{"compound": "cubic ZrCoP", "space_group": "F-43m", "method": "DFT-PBEsol", "volume [Å^3/atom]": 15}
{"compound": "tetragonal W4BTe", "space_group": "I-4m2", "method": "PET-MAD-S 1.6 (machine-learned potential)", "volume [Å^3/atom]": 17}
{"compound": "monoclinic HfNb2TiC4", "space_group": "C2/m", "system": "-0.5% biaxial strain in the (100) plane", "method": "DFT-r2SCAN", "volume [Å^3/atom]": 11}
{"compound": "tetragonal Hf3ZrO8", "space_group": "P-4m2", "system": "+3% biaxial strain in the (100) plane", "method": "DFT-PBEsol", "volume [Å^3/atom]": 11}
{"compound": "monoclinic HfZr2MoC2N2", "space_group": "Cm", "system": "+1.5% biaxial strain in the (001) plane", "method": "DFT-r2SCAN", "volume [Å^3/atom]": 13}
{"compound": "hexagonal TlPb2", "space_group": "P6/mmm", "method": "DFT-PBE", "volume [Å^3/atom]": 32}
{"compound": "rock-salt CsF", "space_group": "Fm-3m", "system": "at 2 GPa", "method": "AM05", "volume [Å^3/atom]": 26, "observed": "CsF (Fm-3m) at ambient pressure: volume = 27.11 Å³/atom (diffraction)"}
{"compound": "trigonal Pb3C2Ge", "space_group": "P3m1", "system": "+3% uniaxial strain along [0001]", "method": "DFT-PBE", "volume [Å^3/atom]": 24}